Calculated properties

With r2SCAN meta-GGA, we obtain for monoclinic CsTaSBr4 (space group #5) a magnetic moment of 0.00 μB/atom.

With Ziman's formula (on r²SCAN's electron-phonon coupling, with PBEsol's spin-orbit correction), we obtain for hexagonal HfTa3Ga2 (space group #187) (spin-orbit: if heavy) a rise of the phonon-limited resistivity with temperature at 300 K of 0.351 % per K.

In the lab, NiSi2 (Fm-3m) shows a work function of 5.03 eV. With r2SCAN meta-GGA, we obtain for the fluorite-type NiSi2 (111) surface (ISPIN = 1) a work function of 4.66 eV.

With a learned potential, quasi-harmonic to first order, on a structure that the potential relaxed and DFT didn't, we obtain for orthorhombic ZnSiN2 (space group Pna21) a mean linear thermal expansion at 300 K by a learned potential of 3.9 10⁻⁶/K, a mean linear thermal expansion from 300 to 1000 K by a learned potential of 5.5 10⁻⁶/K, a mean Grüneisen parameter at 300 K by a learned potential of 0.97, a thermal pressure coefficient at 300 K by a learned potential of 2.45 MPa/K, a thermal expansion along a at 300 K by a learned potential of 3.2 10⁻⁶/K and a thermal expansion along b at 300 K by a learned potential of 5.2 10⁻⁶/K.

With r²SCAN+rVV10, we obtain for AcAs (space group Fm-3m) a magnetic moment of 0.00 μB/atom.

With r²SCAN with the gap of G₀W₀@r²SCAN, with independent particles, we obtain for hexagonal Tl3AsO4 (space group #173) (gap: G0W0, wavelength: 365, pitch: 164, height: 292) a film's refractive index n at 365 nm of 2.19 and a film's extinction coefficient k at 365 nm of 0.00.

With r2SCAN meta-GGA, we obtain for tetragonal Ba4Fe2S4I5 (space group #87) a density of 4.72 g/cm³, an energy above competing phases of -39 meV/atom and a cohesive energy of 4.15 eV/atom.

With r2SCAN meta-GGA, we obtain for tetragonal Co2B (space group #140) a bulk modulus of 281 GPa.

Calculations on CdGeO3 ilmenite (space group #148) with r2SCAN meta-GGA yield a lattice thermal conductivity along a at 300 K by the Boltzmann equation in r2SCAN of 9.58 W/(m K), a lattice thermal conductivity along b at 300 K by the Boltzmann equation in r2SCAN of 9.58 W/(m K), a lattice thermal conductivity along c at 300 K by the Boltzmann equation in r2SCAN of 7.31 W/(m K), a free path beyond which half of the heat is carried at 300 K by the Boltzmann equation in r2SCAN of 58.1 nm, a mean lattice thermal conductivity with one isotope of each element at 300 K by the Boltzmann equation in r2SCAN of 8.98 W/(m K) and a share of the heat-carrying phonons' scattering that is by four-phonon collisions in r2SCAN at 300 K of 6.6 %.

Calculations on monoclinic Cd2ZnSe3 (space group #9) with r²SCAN+rVV10 yield a volume of 26.2 Å³/atom.

With r²SCAN, for the best-conducting or the mean polarisation, we obtain for trigonal Sc3Bi2Se (space group #164) (remark: above a zero of ε1 at 0.94 eV that is too damped to count) an energy of the lowest plasmon for the best-conducting or the mean polarisation of 15.85 eV.

Calculations on SrTi(PO4)2 (space group C2/c) (temperature: 300, grain: 20, mass of: Sr, mass: 24.3) with Boltzmann equation in r²SCAN, with Sr's mass set to 24.3 yield a mean lattice thermal conductivity in grains of 20 nm at 300 K by the Boltzmann equation in r2SCAN, with one element's mass changed of 2.12 W/(m K).

Calculations on tetragonal BaRuB (space group #129) with r²SCAN, from the Fermi surface yield a mean plasma frequency of 2.51 eV.

With r2SCAN meta-GGA, we obtain for the rhombohedral KLaTe2 (10-14) surface (space group #166) a surface energy of 0.30 J/m2.

With PBEsol, with independent particles, we obtain for TiNiSb (space group F-43m) (gap: HSE06, wavelength: 365, period: 100, width: 30, height: 150) a film's refractive index n at 365 nm of 3.25 and a film's extinction coefficient k at 365 nm of 2.37.

Calculations on tetragonal Zr2SiAsPo2 (space group #115) with rev-vdW-DF2 yield a formation energy of -0.71 eV/atom.

With r2SCAN meta-GGA, we obtain for orthorhombic SrCaSi (space group #62) a calculated Kane energy of the transition across the least direct gap of 0.00 eV.

With r²SCAN+U, we obtain for triclinic ZnCo3Fe8O16 (space group #1) a formation energy of -1.62 eV/atom.

Calculations on monoclinic HfV2O6 (space group #12) with Boltzmann equation in the hybrid HSE06 yield a share of the lattice thermal conductivity that is tunnelling between modes at 300 K by the Boltzmann equation in HSE06 of 3.98 % and a mean width of the phonons, as a share of their frequency, in HSE06 at 300 K of 2.0 %.

With Boltzmann equation in r²SCAN, with Sn's mass set to 28.1, we obtain for trigonal SnSi3O8 (space group #154) (temperature: 300, mass of: Sn, mass: 28.1) a mean lattice thermal conductivity at 300 K by the Boltzmann equation in r2SCAN, with one element's mass changed of 2.19 W/(m K), a lattice thermal conductivity in its best direction at 300 K by the Boltzmann equation in r2SCAN, with one element's mass changed of 3.35 W/(m K), a lattice thermal conductivity in its worst direction at 300 K by the Boltzmann equation in r2SCAN, with one element's mass changed of 1.61 W/(m K), a ratio of the best direction's lattice thermal conductivity to the worst's at 300 K by the Boltzmann equation in r2SCAN, with one element's mass changed of 2.08, a mean lattice thermal conductivity with one isotope of each element at 300 K by the Boltzmann equation in r2SCAN, with one element's mass changed of 2.20 W/(m K) and a mean width of the phonons, as a share of their frequency, at 300 K by the Boltzmann equation in r2SCAN, with one element's mass changed of 2.80 %.

With the Bethe-Salpeter equation for an X-ray absorption spectrum (on r²SCAN's bands), we obtain for orthorhombic AlOF (space group #62) a cross-section at the first peak of the O K edge by the Bethe-Salpeter equation of 1.56 Mb.

With r2SCAN meta-GGA, we obtain for the trigonal Ca9Pb3O2 (01-12) surface (space group #164) a surface energy of 0.78 J/m2.

Calculations on orthorhombic Li6MgSn2 (space group #58) with r2SCAN meta-GGA yield a formation energy of -0.37 eV/atom.

Experimentally, CuMnO2 (C2/m) has a volume of 11.38 Å³/atom (diffraction). Calculations on crednerite CuMnO2 with r²SCAN+U, at 300 K with vibrations yield a volume at 300 K with vibrations by r2SCAN+U of 11.71 Å³ per atom.